Simulation summary

Tl4Y7UCl28 (thallium yttrium uranium chloride) (P1) / r2SCAN+rVV10 / volume per atom 27 Å³ per atom
tetragonal ZrGeTe (P4/nmm), non-spin-polarized / r2SCAN+rVV10 / volume per atom 23 Å³ per atom [lab value: ZrGeTe (P4/nmm): volume = 21.42 Å³/atom (diffraction)]